formula & symmetry & system & functional & remark & result & expt. \\
\hline
Ni1 Pt1 Si4 Zr2 & Pm & +2% biaxial strain in the (001) plane & DFT-LDA & - & DOS near E$_F$ (about ±0.2 eV) 0.326 states/eV per atom & - \\
Al1 As3 Ga1 In1 & P3m1 & - & PET-OMat-S (machine-learned potential) & - & formation enthalpy -0.3 eV/atom & - \\
Bi1 La2 Sb3 & Aem2 & - & PET-MAD-S 1.6 (machine-learned potential) & - & volume per atom 31 A^3/atom & - \\
La2 Ni1 O6 Ti1 & Fm$\bar{3}$m & - & MACE-MPA-0 (machine-learned potential) & - & volume per atom 12 A^3/atom & - \\
Janus SnSSe & - & +1% biaxial strain in the (0001) plane, other dimensions held & PBE+D3(BJ) & - & mean nearest-neighbour (NN) spacing 2.655 Å; minimum distance from Sn to its nearest neighbors 2.628 Å; longest Sn bond length in the first coordination shell 2.710 Å & - \\
cubic perovskite SnTiO$_3$ & - & - & r2SCAN meta-GGA & - & direction-averaged hole mass m$_h$ (harmonic mean) 0.370 m_0 & - \\
ordered K$_{0.5}$Na$_{0.5}$TaS$_3$ & P4/mmm & at 2 GPa & DFT (PBEsol) & - & unit cell dimension a 4.762 Å; cell length c 9.520 Å; D$_{calc}$ 4.742 g/cm³; mean nearest-neighbour (NN) spacing 2.574 Å; minimum distance from Ta to its nearest neighbors 2.372 Å; longest Ta bond length in the first coordination shell 2.387 Å & - \\
Al2 As3 Ga1 & Imm2 & +3% biaxial strain in the (001) plane & PET-MAD-S 1.6 (machine-learned potential) & - & strain energy 12.87 meV per atom; ⟨σ$_∥$⟩ (tension positive) 2.955 GPa & - \\
WMo3S8 & Pmm2 & - & vdW-DF-C09 & - & direction-averaged hole mass m$_h$ (harmonic mean) 0.722 m_0 & - \\
Mn3Si & Pm-3m & - & PW91 & - & compression modulus 177 GPa & - \\
TaNb2P3 & P-3m1 & - & SevenNet-0 (machine-learned potential) & - & min. optical phonon freq. at Γ (imag. as negative) 47.35 cm^-1 & - \\
calcite-type AlBO$_3$ & R$\bar{3}$c & - & r2SCAN meta-GGA & without LO-TO splitting & top zone-centre optical mode 1253 cm^-1 & - \\
zinc-blende CdSe & F-43m & - & DFT (PBE) & without LO-TO splitting & top zone-centre optical mode 158 cm^-1 & zone-centre TO phonon = 169 cm⁻¹ (zincblende, 300 K) \\
Hf1 O7 Sr3 Ti1 & I4mm & - & DFT (PBE) & - & calculated minimum direct band gap 2.176 eV & - \\
demicheleite-(Br) (BiSBr) & - & -1.5% biaxial strain in the (100) plane & PET-OMAD-S+D3(BJ) (machine-learned potential) & - & volume per atom 24 A^3/atom & unstrained BiSBr (Pnma): volume = 26.00 Å³/atom (diffraction) \\
ordered Si$_{0.5}$Ge$_{0.5}$ & P3m1 & +3% biaxial strain in the (0001) plane, other dimensions held & MACE-MPA-0 (machine-learned potential) & without LO-TO splitting & top zone-centre optical mode 386 cm^-1 & Si0.5Ge0.5 (diamond-type random alloy, Fd-3m): highest zone-centre phonon = 490 cm⁻¹ (film, 300 K, Raman scattering) \\
Nb3 O8 Ti1 & Immm & -3% biaxial strain in the (001) plane, other dimensions held & RPBE & - & calculated energy gap 0.0 eV & - \\
Ge1 O6 Si2 & C2 & +1.6% uniaxial strain along [100] & MACE-MPA-0 (machine-learned potential) & - & strain energy 0.770 meV per atom; axial stress under uniaxial loading (tensile positive) 1.137 GPa & - \\
ZrWSn2Se4S4 & C2/m & +1.5% biaxial strain in the (100) plane, other dimensions held & r2SCAN meta-GGA & doubtful: the average over energy may be far from the value at the Fermi level itself, and can even change the other way & DOS near E$_F$ (about ±0.4 eV) 0.387 states/eV per atom & - \\
BaSrCaMgSi2O8 & P3m1 & +3% uniaxial strain along [0001], other dimensions held & DFT (PBE) & - & m$_e$* 0.40 m_0 & - \\
S2 Sn1 & - & sheet & r2SCAN+D3(BJ) & without LO-TO splitting & top zone-centre optical mode 363 cm^-1 & - \\
Fe2Co & Fmmm & -0.75% biaxial strain in the (010) plane & DFT (PBEsol) & - & longest Co bond length in the first coordination shell 2.428 Å; strain perpendicular to the (010) plane 0.547 % & - \\
Mg4 O13 V6 & C2 & - & PBE+U & - & volume per atom 11 A^3/atom & - \\
Ga2AlPAs2 & I-4m2 & -2.4% biaxial strain in the (100) plane & GW (G₀W₀@PBE) & - & calculated energy gap 1.5 eV & - \\